NbN (P63/mmc, #194) (lattice parameters set to ZrN values) was studied in PW91 (remark: doubtful), where its mean Fermi velocity ⟨v_F⟩ equals 4.482 10⁵ m/s. GeSi7C8 (P3m1, #156) (uniaxial [0001] strain of -1.5%) was studied in DFT-PBE, where its average lateral strain equals 0.140 %. Ba4Co6SeO16 (Fmm2, #42) was studied in PBE+U, where its largest single-site spin moment (m_max) equals 2.940 μ_B. TiSiO4 (F-43m, #216) was studied in PBEsol+U, where its average electron effective mass equals 3.42 m_0. Within DFT (LDA), WMoS3Se (P3m1, #156) (+2.4% equibiaxial strain in (0001)) is found to have an average electron effective mass of 0.36 m_0. Within PET-OMat-S (machine-learned potential), fct CoPt is found to have a mean atomic volume of 13.4 Å³ per atom. Experimentally, CoPt (P4/mmm) has a volume of 13.34 Å³/atom (diffraction). Within DFT-PBEsol, Ta2WMo2 (C2/m) (+0.5% biaxial strain in the (001) plane) is found to have a lattice constant a of 13.15 Å, a b of 4.519 Å, a unit cell dimension c of 2.769 Å, a density of 15.04 g cm⁻³, an avg. NN distance r_NN of 2.745 Å and a shortest Mo nearest-neighbour distance of 2.740 Å. Within DFT-PBE, TaNbO5 (Pm, #6) (-1% equibiaxial strain in (010)) is found to have a lattice constant a of 3.828 Å, a b of 3.888 Å, a unit cell dimension c of 6.771 Å, a density of 6.061 g cm⁻³, an avg. NN distance r_NN of 1.928 Å and a shortest Nb nearest-neighbour distance of 1.866 Å. A sheet of ZrPb3S8 (on the lattice of ZrSn3S8) was studied in DFT-PBEsol, where its E_vac − E_F equals 6.46 eV. PdRu5GeSi5 (Pmm2, #25) (lattice parameters set to PdNi5GeSi5 values) was studied in DFT-PBEsol, where its avg. NN distance r_NN equals 2.281 Å and its average of the 10 shortest interatomic distances from the Ru site equals 2.551 Å. In4AsP3 (P-43m, #215) was studied in PBE+D3(BJ), where its heat of formation equals -0.21 eV per atom. MnSe (P63/mmc, #194) (+3.6% equibiaxial strain in (11-20)) was studied in DFT-PBE (remark: not the ground state), where its N(E) within ~0.2 eV of E_F equals 0.665 states/eV per atom, its mean Fermi velocity ⟨v_F⟩ equals 3.958 10⁵ m/s, its spin polarization ratio near the Fermi energy equals 1.48 % and its largest single-site spin moment (m_max) equals 3.817 μ_B. Within DFT-PBEsol, LaPtSb (P-6m2, #187) is found to have an elastic constant C13 of 54.91 GPa, an elastic constant C33 of 103.3 GPa, an elastic constant C44 of 38.28 GPa, a VRH Poisson's ratio of 0.351, a polycrystalline longitudinal sound velocity of 3.697 km s⁻¹ and a S-wave velocity of the polycrystalline material of 1.773 km s⁻¹. Within DFT-PBE, CrMoN2 (R-3m, #166) (remark: not the ground state) is found to have a N(E) within ~0.2 eV of E_F of 0.525 states/eV per atom, a mean Fermi velocity ⟨v_F⟩ of 4.103 10⁵ m/s, a spin polarization ratio near the Fermi energy of 36.60 % and a largest single-site spin moment (m_max) of 2.779 μ_B. Cs2PdF6 (Fm-3m) (-1% uniaxial strain along [111]) was studied in WC, where its calculated band-gap energy equals 2.18 eV. Within DFT-PBE, GaAlNAs (P3m1, #156) (lattice parameters set to GaAlNP values) is found to have an avg. NN distance r_NN of 2.037 Å and an average of the 4 shortest interatomic distances from the As site of 2.343 Å. HfMoO5 (I4mm, #107) (pressurized to 2.5 GPa) was studied in DFT-PBEsol, where its lattice constant a equals 5.243 Å, its unit cell dimension c equals 9.519 Å, its density equals 4.499 g cm⁻³, its avg. NN distance r_NN equals 1.844 Å, its shortest Hf nearest-neighbour distance equals 1.962 Å and its longest Hf–neighbour distance in the first coordination sphere equals 2.001 Å. Within SevenNet-0 (machine-learned potential), CuAlO2 (R3m, #160) (pressurized to 4.5 GPa) is found to have a mean atomic volume of 9.6 Å³ per atom. Measurements on CuAlO2 (R-3m) at ambient pressure find a volume of 10.04 Å³/atom (diffraction). Within HSE06@PBE, AlN (uniaxial [0001] strain of -1.2%) is found to have a calculated band-gap energy of 5.53 eV. Measurements on unstrained AlN (2H, P63mc) find a band gap of 6.2 eV (direct). Within DFT-PBEsol, Ag5CuSn2 (Pmm2) (-4.5% uniaxial strain along [100]) is found to have a N(E) within ~0.2 eV of E_F of 0.283 states/eV per atom and a σ_uniaxial (tensile > 0) of -3.108 GPa. Within DFT-PBE, CuAu-ordered Ga2SbAs (P-4m2) (+2.25% shear strain between [110] and [001]) is found to have a lowest zone-centre optic mode frequency (negative when imaginary) of 59.87 cm-1. fluorite-type SiO2 (Fm-3m) was studied in SevenNet-0 (machine-learned potential), where its total-energy difference E − E_C2 equals 1185 meV/atom. Within DFT-PBEsol, GeSiO4 (Cmmm, #65) (uniaxial [100] strain of -1.5%) is found to have a calculated smallest valence-to-conduction band gap at the same k-point of 3.120 eV. Within DFT (LDA), PbCdSSe (P3m1, #156) (uniaxial [11-20] strain of +1%) is found to have a calculated band-gap energy of 0.41 eV. Within DFT-PBE, Sr3ZnFe2O6 (P4/mmm) is found to have a N(E) within ~0.4 eV of E_F of 0.349 states/eV per atom, a spin polarization ratio near the Fermi energy of -66.23 % and a largest single-site spin moment (m_max) of 2.991 μ_B. Within DFT-PBE, MnTe (P63/mmc, #194) (pressurized to 3 GPa) (remark: doubtful) is found to have a N(E) within ~0.2 eV of E_F of 0.471 states/eV per atom. Within optB86b-vdW, body-centered cubic Ag is found to have a N(E) within ~0.2 eV of E_F of 0.282 states/eV per atom, a mean Fermi velocity ⟨v_F⟩ of 13.79 10⁵ m/s, an elastic constant C11 of 98.18 GPa, an elastic constant C12 of 107.8 GPa and an elastic constant C44 of 62.99 GPa. Al5PAs4 (I-4m2, #119) was studied in DFT-HSE06, where its calculated smallest valence-to-conduction band gap at the same k-point equals 2.284 eV. SbNbP2Cl2 (P-6m2, #187) (pressurized to 2 GPa) was studied in DFT-r2SCAN, where its calculated band-gap energy equals 0.00 eV. Within CHGNet 0.3.0 (machine-learned potential), AlB5N6 (R3, #146) is found to have a mean atomic volume of 6.7 Å³ per atom. Within PBE+U, NiSnOF5 (C2/m, #12) is found to have a largest single-site spin moment (m_max) of 1.890 μ_B. cubic diamond (C) was studied in r2SCAN+D3(BJ) (remark: without LO-TO splitting), where its ω_max(Γ) equals 1333 cm-1. When it is measured, the highest zone-centre phonon is 1332 cm⁻¹ (diamond, single crystal, T2g, Raman).